First-principles data

Task: estimate the DFT (r2SCAN) result for a neutral W-on-Mo antisite (site 2 of 3) in WMo3S6Se2 (P3m1) (36-atom cell).
Answer: computed largest gap near E_F 0.480 eV and computed E_gap (HOMO-LUMO) 0.480 eV

Q: What does HSE03 give for Fe2MgO4 (I41/amd, #141)?
A: The computed largest gap near E_F is 2.555 eV, the computed E_gap (HOMO-LUMO) is 2.555 eV and the highest spin moment of any atom is 4.213 μ_B.
When Fe2MgO4 (spinel, Fd-3m) is measured, the ordered moment is 2.48 μB (for Fe, Fe3+ on octahedral B site, 14 mol% Mg on A sites, neutron diffraction).

Task: estimate the DFT-PBE result for silicon-site gallium in ZnSiO3 (R32, #155) (1 in every 8 substituted).
Answer: computed largest gap near E_F 3.195 eV and computed E_gap (HOMO-LUMO) 0.000 eV

Task: estimate the DFT-PBE result for B substituting for Ge (site 2 of 2) in GeO2 (Cmmm) (under +0.75% of biaxial strain in the (110) plane, 12.5% B) (remark: doubtful: the moment doesn't fit the electron count, so bands are partly filled on this k-mesh).
Answer: computed largest gap near E_F 1.212 eV and computed E_gap (HOMO-LUMO) 0.000 eV
In the lab, undoped GeO2 (rutile, P42/mnm) shows a band gap of 4.68 eV (10 K, optical absorption).

Task: estimate the DFT (LDA) result for a neutral nitrogen-on-aluminum antisite defect (site 2 of 2) in Al2GaN3 (Cmc21, #36) (cell size N_atoms = 24).
Answer: computed largest gap near E_F 0.499 eV and computed E_gap (HOMO-LUMO) 0.000 eV
In experiments on Al2GaN3 (alloy, P63mc), the band gap is 4.87 eV (film, optical transmittance and reflectance).

Q: What does hybrid DFT (HSE06) give for chalcopyrite-type ZnGeP2?
A: The computed largest gap near E_F is 1.903 eV and the computed E_gap (HOMO-LUMO) is 1.903 eV.
When it is measured, the band gap is 2.0 eV (single crystal, absorption edge and electroreflectance).

Q: What does r2SCAN+D3(BJ) give for a neutral sulfur vacancy (site 7 of 12) in ZrHf3Ca4S12 (Pm, #6) (cell size N_atoms = 40)?
A: The computed largest gap near E_F is 0.656 eV and the computed E_gap (HOMO-LUMO) is 0.000 eV.

Task: estimate the BLYP result for Sn substituting for Al (next to 2 As and 2 P) in Al3P2As (Imm2) (1 in 15).
Answer: computed largest gap near E_F 1.646 eV and computed E_gap (HOMO-LUMO) 0.000 eV

Q: What does DFT-PBE give for Ge substituting for B in cubic BAs (F-43m) (1 in 27)?
A: The computed largest gap near E_F is 1.074 eV and the computed E_gap (HOMO-LUMO) is 0.000 eV.
Experiment gives undoped BAs (cubic (zinc blende), F-43m) a band gap of 1.82 eV (single crystal, 300 K, UV-visible absorption).

Task: estimate the HSE06@PBE result for AlN.
Answer: computed largest gap near E_F 5.619 eV and computed E_gap (HOMO-LUMO) 5.619 eV
Experiment gives it a band gap of 6.2 eV (wurtzite, 298 K).

Q: What does DFT-PBEsol give for a neutral antimony vacancy in Al2AsSb (R3m, #160) (cell size N_atoms = 28) (remark: doubtful: the moment doesn't fit the electron count, so bands are partly filled on this k-mesh)?
A: The computed largest gap near E_F is 0.789 eV and the computed E_gap (HOMO-LUMO) is 0.000 eV.

Task: estimate the r2SCAN+D3(BJ)-ATM result for Al3In3AsSb5 (Pmm2, #25).
Answer: computed largest gap near E_F 0.780 eV and computed E_gap (HOMO-LUMO) 0.780 eV

Q: What does MS2 give for lithium-site magnesium in SnZnLi2O4 (C2/m, #12) (25% Mg substitution)?
A: The computed largest gap near E_F is 1.523 eV and the computed E_gap (HOMO-LUMO) is 0.000 eV.

Task: estimate the HSE06@PBE result for neutral interstitial germanium in Ge2SSe (Pmn21, #31) (cell size N_atoms = 32).
Answer: computed largest gap near E_F 0.634 eV and computed E_gap (HOMO-LUMO) 0.634 eV
Experiment gives undoped Ge2SSe (alloy, Pnma) a band gap of 1.38 eV (polarised absorption and photoreflectance).

Task: estimate the hybrid DFT (HSE06) result for a neutral B vacancy in dolomite-type BaB2TiO6 (R-3) (30-atom cell) (remark: doubtful).
Answer: computed largest gap near E_F 1.984 eV

Q: What does hybrid DFT (HSE06) give for skutterudite IrSb3?
A: The computed largest gap near E_F is 0.743 eV and the computed E_gap (HOMO-LUMO) is 0.743 eV.